How well do first-principles methods describe Ho2Ni2Sn (P4/mbm)?

Lattice constant c
- calculated, DFT (PBE): 3.633 Å
- experiment: 3.667 Å (X-ray diffraction)

Lattice constant a
- calculated, DFT (PBE): 7.334 Å
- experiment: 7.293 Å (X-ray diffraction)